Simulation summary

hexagonal MnNa₆Te₄ (P6₃mc, no. 186), FM spin arrangement by SCAN -> net magnetic moment 0.45 μB per atom
cubic Fe (Fm3̄m, no. 225), ferromagnetic (001) sheets with alternating magnetization by PBE (remark: doubtful) -> net magnetic moment 0.00 μB per atom [measured: Fe (bcc, Im-3m): saturation moment per atom 2.2 μB]
monoclinic PtCo₂Ir (C2/m, no. 12), under biaxial strain of +2% in the (001) plane, other dimensions fixed by PBEsol -> net magnetic moment 1.07 μB per atom
GdMnSb3 (Pbcm) by PBE+U -> net magnetic moment 0.87 μB per atom
orthorhombic Pt₃CoHf₂Si₄ (C222, no. 21) by PBEsol -> net magnetic moment 0.07 μB per atom
Rb2Li3NiO4 (Ibam) by PBE+U -> net magnetic moment 0.00 μB per atom
ReW₂S₅Se, sheet by PBE -> net magnetic moment 0.08 μB per atom
trigonal Sn₂Co₂RuMn (P3̄m1, no. 164), constrained to the MnRuCo₂Ge₂ lattice by PBE -> net magnetic moment 0.84 μB per atom
FeCrBr₆, sheet, -1.6% equibiaxial in-plane strain by PBE (remark: not the ground state) -> net magnetic moment 1.00 μB per atom
VSe₂, sheet by LDA (remark: doubtful) -> net magnetic moment 0.08 μB per atom
orthorhombic VMnBa₂O₆ (Pmm2, no. 25) by PBE -> net magnetic moment 0.36 μB per atom
tetragonal NbVSr₂O₆ (P4/mmm, no. 123), (001)-plane biaxial strain: -0.75% by PBE -> net magnetic moment 0.18 μB per atom